{"formula": "NiPdAu2Sn8", "sg": "I4/mmm", "xc": "DFT-PBEsol", "density of states within about 0.4 eV of the Fermi level [states/eV per atom]": 0.448}
{"formula": "WCo3Si4", "sg": "R3", "xc": "DFT-PBEsol", "bulk modulus [GPa]": 216}
{"formula": "CuC2P3", "sg": "Cmcm", "xc": "rVV10", "lowest optical phonon at the zone centre (negative if imaginary) [cm⁻¹]": 15.52}
{"formula": "AgNCO", "sg": "P21/m", "case": "-4.5% uniaxial strain along [100], other dimensions held", "xc": "HSE06+D3", "remark": "without LO-TO splitting", "highest zone-center phonon frequency [cm-1]": 2313, "measured": "unstrained AgNCO (P21/m): highest zone-centre phonon 2152 cm⁻¹ (powder, FT-IR absorption)"}
{"formula": "CaLaZnCu", "sg": "P3m1", "xc": "HSE03+SOC", "theoretical band gap [eV]": 0.00}
{"formula": "ZnTe", "sg": "F-43m", "case": "at 4 GPa", "xc": "AFQMC", "volume [Å³/atom]": 26.7, "measured": "ZnTe (F-43m) at ambient pressure: volume 28.22 Å³/atom (diffraction)"}
{"formula": "WNbS2Se2", "sg": "Amm2", "xc": "PBEsol+DMFT", "largest lasting moment of a d shell in the paramagnet [μB]": 0.240, "largest instantaneous moment of a d shell [μB]": 1.691, "mass enhancement of the quasiparticles": 1.133}
{"formula": "Ta4VCN4", "sg": "P3m1", "xc": "DFT-PBEsol", "remark": "without LO-TO splitting", "highest zone-center phonon frequency [cm-1]": 692}
{"formula": "BiSBr", "sg": "P21/m", "case": "-0.8% biaxial strain in the (100) plane", "xc": "r²SCAN+D4+SOC", "volume [Å³/atom]": 30.5, "measured": "unstrained BiSBr (Pnma): volume 26.00 Å³/atom (diffraction)"}
{"formula": "Pb2SnMgSe4", "sg": "Pm", "xc": "DFT (r2SCAN)", "formation energy [eV/atom]": -0.69}
{"formula": "Zn2Al", "sg": "Cmmm", "xc": "DFT-PBEsol", "remark": "without LO-TO splitting", "highest zone-center phonon frequency [cm-1]": 262}
{"formula": "CaPdAuGa", "sg": "R3m", "xc": "r²SCAN+SOC", "formation energy [eV/atom]": -0.68}